Calculated properties

Calculations on the CuSc (010) surface (Cmcm) with r2SCAN yield a specific surface energy of 1.24 J m⁻².
With r2SCAN, we obtain for GdLiCl4 (I4_1/a) (remark: the magnetic order is undecided) a total magnetic moment per atom of 1.17 μB/atom.
With r2SCAN, we obtain for Sr11Ge4N6 (P4/nbm) a total magnetic moment per atom of 0.00 μB/atom.
With r2SCAN, we obtain for Be3Ni (Pm-3m) a calculated bandgap of 0.00 eV.
With HSE06, we obtain for InGeSe (R-3m) a calculated bandgap of 0.75 eV.
With r2SCAN+rVV10, we obtain for the WTa2SiTe6 (010) surface (Pnma) a specific surface energy of 0.18 J m⁻².
With r2SCAN+rVV10, we obtain for W8Hf3Na3N16 (P-3m1) a bulk modulus of 201 GPa.
Calculations on Ga3Te2Se (Cm) with HSE06 yield a calculated bandgap of 1.15 eV. When Ga3Te2Se (alloy, C2/m) is measured, the band gap is 1.78 eV (nanostructure, room-temperature photoluminescence).